First-principles data

| formula | space group | case | theory | remark | result | experiment |
|---|---|---|---|---|---|---|
| wurtzite zinc selenide | - | - | Stillinger-Weber (force field) | - | C44 25.08 GPa | - |
| Ca2CdH6 | I4/mmm | - | PET-OMAD-S (machine-learned potential) | - | C44 2.31 GPa; ν_VRH 0.393 | - |
| Cd3SSeTe | P3m1 | - | SevenNet-0 (machine-learned potential) | - | C44 10.22 GPa; ν_VRH 0.369; polycrystalline longitudinal sound velocity 3.278 km s⁻¹; aggregate shear-wave velocity VS 1.492 km s⁻¹; ΘD (elastic) 160.0 K | - |
| Al2O6SnZn | P-3m1 | - | SevenNet-l3i5+D3(BJ) (machine-learned potential) | - | C44 47.84 GPa; ν_VRH 0.276 | - |
| rock-salt TiC | Fm-3m | - | PBEsol | - | C44 175.2 GPa; ν_VRH 0.212; polycrystalline longitudinal sound velocity 10.21 km s⁻¹; aggregate shear-wave velocity VS 6.169 km s⁻¹; ΘD (elastic) 946.0 K | C44 175 GPa (NaCl structure), Poisson's ratio 0.19 (ceramic, 298 K, hot-pressed, pulse echo overlap), longitudinal speed of sound 10.12 km/s (ceramic, ultrasonic pulse-echo), transverse speed of sound 6.1 km/s (ceramic, 96% dense, pulse-echo ultrasonic), Debye temperature 935 K (single crystal, 295 K, from elastic constants, ultrasonic coherent pulse/cw velocities along [110]) |
| Co6Ge5SiZr | P-6m2 | - | PET-OMat-S (machine-learned potential) | - | C44 72.64 GPa | - |
| α-quartz germanium dioxide | - | - | PET-OMat-S (machine-learned potential) | - | C44 34.41 GPa; ν_VRH 0.210; polycrystalline longitudinal sound velocity 4.295 km s⁻¹; aggregate shear-wave velocity VS 2.601 km s⁻¹; ΘD (elastic) 351.8 K | C44 38.6 GPa (single crystal, Brillouin scattering), longitudinal speed of sound 4.1 km/s (α-quartz, polycrystal), transverse speed of sound 2.55 km/s (α-quartz, polycrystal); GeO2 (amorphous): Poisson's ratio 0.192; GeO2 (rutile, P42/mnm): Debye temperature 773.3 K (293 K, from elastic constants, Hill average of single-crystal elastic constants, ultrasonic pulse) |
| Hg4Mg2S3Te3 | P3m1 | - | PET-OMat-S (machine-learned potential) | - | C44 11.37 GPa; ν_VRH 0.342; polycrystalline longitudinal sound velocity 3.090 km s⁻¹; aggregate shear-wave velocity VS 1.514 km s⁻¹; ΘD (elastic) 162.0 K | - |
| rock-salt zirconium nitride | Fm-3m | - | PBEsol | - | C44 124.7 GPa; ν_VRH 0.249; polycrystalline longitudinal sound velocity 8.104 km s⁻¹; aggregate shear-wave velocity VS 4.683 km s⁻¹; ΘD (elastic) 680.1 K | C44 138 GPa (rock salt), Poisson's ratio 0.25, Debye temperature 515 K (B1, calorimetric, computed per mole of metal atoms only, low-temperature specific heat) |
| GaN3Sc2 | P3m1 | keeping the In2GaN3 lattice | MACE-MPA-0 (machine-learned potential) | - | C44 44.61 GPa; ν_VRH 0.274; polycrystalline longitudinal sound velocity 6.473 km s⁻¹; aggregate shear-wave velocity VS 3.612 km s⁻¹; ΘD (elastic) 489.1 K | - |
| InAlO3 | R-3c | - | SevenNet-l3i5 (machine-learned potential) | - | C44 86.59 GPa; ν_VRH 0.341; polycrystalline longitudinal sound velocity 6.407 km s⁻¹; aggregate shear-wave velocity VS 3.149 km s⁻¹; ΘD (elastic) 484.4 K | - |
| AuNi7 | P4/mmm | - | EAM (force field) | - | C44 99.58 GPa | - |
| ordered Ag2Sb0.5As0.5 | P4mm | - | PET-MAD-S 1.6 (machine-learned potential) | - | C44 1.08 GPa | - |
| CN4Ti3V2 | R-3m | - | MACE-MPA-0 (machine-learned potential) | - | C44 154.7 GPa | - |
| wurtzite GaN | P63mc | - | PET-MAD-S 1.6 (machine-learned potential) | - | C44 94.10 GPa; ν_VRH 0.257; estimated Vickers hardness (empirical correlation) 16.52 GPa; polycrystalline longitudinal sound velocity 7.396 km s⁻¹; aggregate shear-wave velocity VS 4.230 km s⁻¹; ΘD (elastic) 622.2 K | C44 105 GPa (298 K), Poisson's ratio 0.23 (biaxial strain, survey of literature data, x-ray lattice strain), Knoop hardness 10.8 GPa (wurtzite, 300 K), longitudinal speed of sound 7.8 km/s (from the single-crystal elastic constants), transverse speed of sound 4.444 km/s (single crystal, average of measured single-crystal elastic constants), Debye temperature 600 K (wurtzite) |
| Mg2O6SiTi | R3 | - | SevenNet-0 (machine-learned potential) | - | C44 71.07 GPa | - |
| CSi2Sn3 | I-4m2 | - | SevenNet-l3i5 (machine-learned potential) | - | C44 33.42 GPa; ν_VRH 0.326; estimated Vickers hardness (empirical correlation) 3.777 GPa; polycrystalline longitudinal sound velocity 4.388 km s⁻¹; aggregate shear-wave velocity VS 2.231 km s⁻¹; ΘD (elastic) 260.4 K | - |
| Al2AsBi | P3m1 | - | PBE | doubtful | C44 22.44 GPa; ν_VRH 0.283; polycrystalline longitudinal sound velocity 4.079 km s⁻¹; aggregate shear-wave velocity VS 2.243 km s⁻¹; ΘD (elastic) 244.9 K | - |
| LiNbO3-type manganese metastannate | - | - | rigid-ion Morse (force field) | not the ground state | C44 99.32 GPa; ν_VRH 0.270; polycrystalline longitudinal sound velocity 6.783 km s⁻¹; aggregate shear-wave velocity VS 3.807 km s⁻¹; ΘD (elastic) 553.9 K | - |
| ScGaO3 | Pm-3m | - | optB88-vdW | - | C44 85.21 GPa; ν_VRH 0.281; polycrystalline longitudinal sound velocity 8.056 km s⁻¹; aggregate shear-wave velocity VS 4.445 km s⁻¹; ΘD (elastic) 665.8 K | - |
| Ti | Fm-3m | - | PBEsol | - | C44 59.81 GPa; ν_VRH 0.355; polycrystalline longitudinal sound velocity 5.905 km s⁻¹; aggregate shear-wave velocity VS 2.797 km s⁻¹; ΘD (elastic) 367.1 K | Ti (P63/mmc): longitudinal speed of sound 6.07 km/s (polycrystal, 295 K), transverse speed of sound 3.12 km/s (at room temperature), Debye temperature 420 K (compiled low-temperature limit); Ti (alpha, hcp, P63/mmc): Poisson's ratio 0.33 (commercially pure) |
| Ac4Ge2HgLi | R-3m | - | PET-MAD-S 1.6 (machine-learned potential) | - | C44 5.20 GPa; ν_VRH 0.418; polycrystalline longitudinal sound velocity 2.503 km s⁻¹; aggregate shear-wave velocity VS 0.939 km s⁻¹; ΘD (elastic) 101.7 K | - |
| ordered Ba0.5Sr0.5O2 | I422 | - | MACE-MPA-0 (machine-learned potential) | - | C44 11.96 GPa; ν_VRH 0.374 | - |
| AuNa3O | Pm-3m | - | PBEsol | - | C44 19.46 GPa; ν_VRH 0.239; polycrystalline longitudinal sound velocity 3.568 km s⁻¹; aggregate shear-wave velocity VS 2.089 km s⁻¹; ΘD (elastic) 259.5 K | - |
| Ni4PbZn | P-6m2 | - | PET-OMat-S (machine-learned potential) | - | C44 12.47 GPa; ν_VRH 0.406; polycrystalline longitudinal sound velocity 4.083 km s⁻¹; aggregate shear-wave velocity VS 1.626 km s⁻¹; ΘD (elastic) 230.3 K | - |
| N2ScY | P4/mmm | keeping the ScInN2 lattice | PBEsol | doubtful | C44 145.0 GPa; ν_VRH 0.228; polycrystalline longitudinal sound velocity 9.115 km s⁻¹; aggregate shear-wave velocity VS 5.409 km s⁻¹; ΘD (elastic) 780.3 K | - |
| Al3Pt12Zn | P4/mmm | - | PET-OMat-S (machine-learned potential) | - | C44 94.16 GPa; ν_VRH 0.348; polycrystalline longitudinal sound velocity 4.184 km s⁻¹; aggregate shear-wave velocity VS 2.020 km s⁻¹; ΘD (elastic) 273.8 K | - |
| AlBGaN3 | P3m1 | - | PET-MAD-S 1.6 (machine-learned potential) | - | C44 110.5 GPa; ν_VRH 0.308; estimated Vickers hardness (empirical correlation) 15.32 GPa; polycrystalline longitudinal sound velocity 9.044 km s⁻¹; aggregate shear-wave velocity VS 4.763 km s⁻¹; ΘD (elastic) 755.2 K | - |
| RuCoSi4 | R-3m | - | PET-OMat-S (machine-learned potential) | - | C44 67.80 GPa | - |
| YTiSO6 | P312 | - | MACE-MPA-0 (machine-learned potential) | - | C44 61.59 GPa | - |
| ZnSc2TiO6 | R3 | - | MACE-MPA-0 (machine-learned potential) | - | C44 47.97 GPa; ν_VRH 0.277; polycrystalline longitudinal sound velocity 6.572 km s⁻¹; aggregate shear-wave velocity VS 3.650 km s⁻¹; ΘD (elastic) 537.4 K | - |
| AlYO3 | P3m1 | - | MACE-MPA-0 (machine-learned potential) | doubtful: it relaxed to a cell whose proportions differ from the given one's by over 8% | C44 26.01 GPa; ν_VRH 0.277; polycrystalline longitudinal sound velocity 5.820 km s⁻¹; aggregate shear-wave velocity VS 3.233 km s⁻¹; ΘD (elastic) 454.9 K | AlYO3 (Pnma): longitudinal speed of sound 8.127 km/s (isotropic value from measured K); AlYO3 (perovskite structure, Pnma): transverse speed of sound 4.57 km/s (polycrystal) |